Computed values

Sn2Mn2SrO7 in Cmcm, orthorhombic by r²SCAN -> largest spin moment on one atom 4.450 μB
VHf3Ba4O12 in P4/mmm, tetragonal by PBE+U -> largest spin moment on one atom 1.000 μB
Nb4Co2Na2O13 in C2/m, monoclinic by PBE+U -> largest spin moment on one atom 2.720 μB
ReWSe4 in P-6m2, hexagonal by PBE+D3(BJ) (remark: doubtful) -> largest spin moment on one atom 0.322 μB
MnBaSb2 in I4/mmm, tetragonal, at 3 GPa by PBEsol -> largest spin moment on one atom 3.530 μB; vs measured: MnBaSb2 (I4/mmm): ordered moment 3.95 μB (for Mn, at 4 K, by neutron diffraction, on a single crystal)
V2MoReSeS7, sheet, on the lattice of W2MoReSeS7 by PBEsol -> largest spin moment on one atom 0.512 μB
V3KF10 in P63mc, hexagonal by PBE+U -> largest spin moment on one atom 1.900 μB
Mn4ScEuP4 in P2/m, monoclinic, +0.8% uniaxial strain along [010] by PBEsol -> largest spin moment on one atom 6.352 μB, energy relative to the unstrained cell 0.316 meV/atom, uniaxial stress, positive in tension 1.025 GPa
FeMgO2 in Pmmm, orthorhombic by PBEsol -> largest spin moment on one atom 3.370 μB
CoFeSi in Pnma, orthorhombic by PBE -> largest spin moment on one atom 1.930 μB
Co2CdMgO4 in Pm, monoclinic by PBE (remark: not the ground state) -> largest spin moment on one atom 2.536 μB
MgFeCr4O8 in Imm2, -1.5% uniaxial strain along [100] by PBEsol -> largest spin moment on one atom 3.525 μB
CoFeB2 in P21/m, monoclinic by PBEsol -> largest spin moment on one atom 0.818 μB
TiNi4SiO8 in F-43m, cubic by PBEsol -> largest spin moment on one atom 1.514 μB
Ti2Cl3Br3, two-dimensional structure by HSE06 -> largest spin moment on one atom 0.833 μB
NiRbCs2F6 in C2/m, monoclinic by PBE+U -> largest spin moment on one atom 2.330 μB
Ti2NiMgO6 in R3, rhombohedral, -1% biaxial strain in the (0001) plane by PBEsol -> largest spin moment on one atom 1.486 μB, energy relative to the unstrained cell 2.519 meV/atom, mean in-plane stress, positive in tension -3.946 GPa
goethite (HFeO2) in Pnma, orthorhombic, spins ferromagnetic by PBE -> largest spin moment on one atom 3.566 μB; vs measured: HFeO2 (α (goethite), Pnma): ordered moment 4 μB (for Fe)
Re4S5SeTe2 in P3m1, trigonal, at 2 GPa by LDA (remark: doubtful) -> largest spin moment on one atom 0.004 μB
MnCoRbF6 in C2/m, monoclinic by r²SCAN -> largest spin moment on one atom 3.810 μB
CrOCl in P2/c, monoclinic by LDA (VWN) -> largest spin moment on one atom 2.498 μB
Na4MnCu3F12 in Im-3m by PBE+U -> largest spin moment on one atom 4.450 μB
CoNa2GeO4 in Pmn21, orthorhombic, spins ferromagnetic by WC -> largest spin moment on one atom 2.319 μB; vs measured: CoNa2GeO4 (phase not stated): ordered moment 3 μB (for Co, 1.2 K)
Zr3NiSi3 in C2/m by PBE -> largest spin moment on one atom 0.000 μB
MnCrSrO4 in Pmmn, orthorhombic by r²SCAN -> largest spin moment on one atom 3.710 μB
CrI3, two-dimensional structure by PW91 -> largest spin moment on one atom 2.837 μB
NiLa2O4 in Fmmm, orthorhombic by PBEsol -> largest spin moment on one atom 1.157 μB; vs measured: NiLa2O4 (phase not stated): ordered moment 1.68 μB (for Ni, neutron diffraction)
Ni3Mn20C6 in R3m, rhombohedral by PBE -> largest spin moment on one atom 2.920 μB
Zn2Fe6BN in P4/mmm, tetragonal by HSE06 -> largest spin moment on one atom 2.693 μB
NiCo2Fe3B2 in P21, monoclinic by PBE -> largest spin moment on one atom 2.360 μB
rutile-type CoF2, +6.75% shear strain between [100] and [001] by WC -> largest spin moment on one atom 2.685 μB; vs measured: unstrained CoF2 (P42/mnm): ordered moment 2.57 μB (for Co, at a low temperature)
Cr2MnO4 in I41md, tetragonal, +1.5% biaxial strain in the (100) plane by WC -> largest spin moment on one atom 4.286 μB